crystal & space group & case & experiment & theory & remark & result \\
\hline
MnGeO3 & R3c & at 7.5 GPa & MnGeO3 (Pbca) at ambient pressure: volume = 12.20 Å³/atom (diffraction) & PBEsol+U & not the ground state & volume 9.8 Å³ per atom \\
Hf2TaNbN4 & Pmm2 & - & - & GGA-PBEsol & doubtful & enthalpy of formation -1.57 eV per atom \\
TaWS4 & P-6m2 & (0001) in-plane biaxial strain of -2% & - & LDA & - & density of states within about 0.2 eV of the Fermi energy 0.390 states/eV per atom \\
Sc3InAlN5 & R3m & ε_[1-100] = -2%, uniaxial & - & GGA-PBE & doubtful & electron effective mass 0.46 m0 \\